When C6H4BBrO2 in C2/c (-1.5% biaxial strain in the (001) plane) is calculated with HSE06+D3, the unit-cell edge length a is 10.51 Å, the b is 9.957 Å, the cell length c is 7.291 Å, the crystal density is 1.979 g/cm3, the average distance from each atom to its closest neighbor is 1.243 Å and the shortest H–neighbor distance in the first coordination shell is 1.080 Å. In experiments on C6H4BBrO2 (C2/c), a = 10.725, b = 10.068, c = 7.208 Å (120 K, X-ray diffraction, on the paper's own axes).